First-principles data

[PBEsol] nickel stannate (R-3), uniaxially strained by -2.25% along [11-20], zero transverse strain (remark: without LO-TO splitting): maximum zone-center phonon frequency (no LO-TO splitting) = 609 cm^-1
[PET-MAD-S 1.6 (machine-learned potential)] PdAl2 (Fm-3m), (001) biaxial strain, ε = +3.6% (remark: without LO-TO splitting): maximum zone-center phonon frequency (no LO-TO splitting) = 304 cm^-1
[PBEsol] Fr3YF6 (I4/m) (remark: without LO-TO splitting): maximum zone-center phonon frequency (no LO-TO splitting) = 456 cm^-1
[SevenNet-l3i5 (machine-learned potential)] BaPtCd3 (I4mm) (remark: without LO-TO splitting): maximum zone-center phonon frequency (no LO-TO splitting) = 144 cm^-1
[BEEF-vdW] Li3In (Fm-3m), pressure: 3 GPa (remark: doubtful: the result may have an error that comes from the set-up or the analysis; without LO-TO splitting): maximum zone-center phonon frequency (no LO-TO splitting) = 467 cm^-1
[LDA] Sn3TeSe5 (R3), (0001) biaxial strain, ε = +1.5% (remark: without LO-TO splitting): maximum zone-center phonon frequency (no LO-TO splitting) = 225 cm^-1
[HSE06] MgZnIn (F-43m), fixed MgAuIn cell (remark: without LO-TO splitting): maximum zone-center phonon frequency (no LO-TO splitting) = 193 cm^-1
[r²SCAN] silica (P21/c), biaxially strained by +1.5% in the (100) plane, cell otherwise fixed (remark: without LO-TO splitting): maximum zone-center phonon frequency (no LO-TO splitting) = 1209 cm^-1; vs experiment: unstrained SiO2 (rutile (stishovite), P42/mnm): highest zone-centre phonon 967 cm⁻¹ (Raman scattering)